First-principles data

crystal & symmetry & system & measured & method & remark & result \\
\hline
Sm3BiO6 & Ia-3 & - & - & r²SCAN+rVV10 & 4f levels left out & computed band gap 2.78 eV \\
C14 YRu$_2$ & - & - & - & r2SCAN & - & E$_{form}$ of the lowest-energy stoichiometric antisite pair 3.15 eV \\
NaLaScNbO6 & C2/m & - & - & HSE06 & - & computed band gap 4.71 eV \\
GeMoO$_4$ & No. 109 & (101) face & - & r2SCAN & - & γ$_{surf}$ 0.92 J/m^2 \\
1T-titanium(IV) telluride & - & - & - & r²SCAN+rVV10 & - & interlayer sliding barrier 3.48 meV/Å^2; interlayer slip barrier (harder-to-shear interface if there are two) 3.48 meV/Å^2 \\
bismuth oxyselenide & No. 139 & - & volume = 18.49 Å³/atom (diffraction) & r2SCAN & - & average volume per atom 18.6 Å³/atom \\
12R-Rb$_2$LiFeF$_6$ & - & (01$\bar{1}$2) face & - & r²SCAN+U & - & γ$_{surf}$ 0.33 J/m^2 \\
tetragonal Be$_{7}$AgMg$_{8}$Si$_{16}$P$_{32}$ & I$\bar{4}$ & - & - & r2SCAN & - & computed band gap 0.00 eV \\
Ir3Ge & I4/mcm & - & - & r2SCAN & - & ΔH$_f$ -0.10 eV/atom \\
Rb2Cd3SnP4 & P-3m1 & (0001) surface & - & r²SCAN+rVV10 & - & IE (semilocal DFT) 1.49 eV; electron affinity (semilocal DFT) 0.90 eV \\
beryllium & No. 194 & spin-restricted & Be (P63/mmc): density = 1850 kg/m³ (at STP), cohesive energy = 77.5 kcal/mol (298 K) & r2SCAN & - & density 1.89 g cm⁻³; crystal binding energy relative to isolated atoms 3.80 eV/atom; N(E$_F$) 0.056 per eV per atom \\
Mn$_2$ScO$_4$ (manganese scandium oxide) & No. 74 & (110) face & - & r2SCAN & - & r²SCAN adsorption energy E$_{ads}$ of molecularly adsorbed NH$_3$ -0.89 eV \\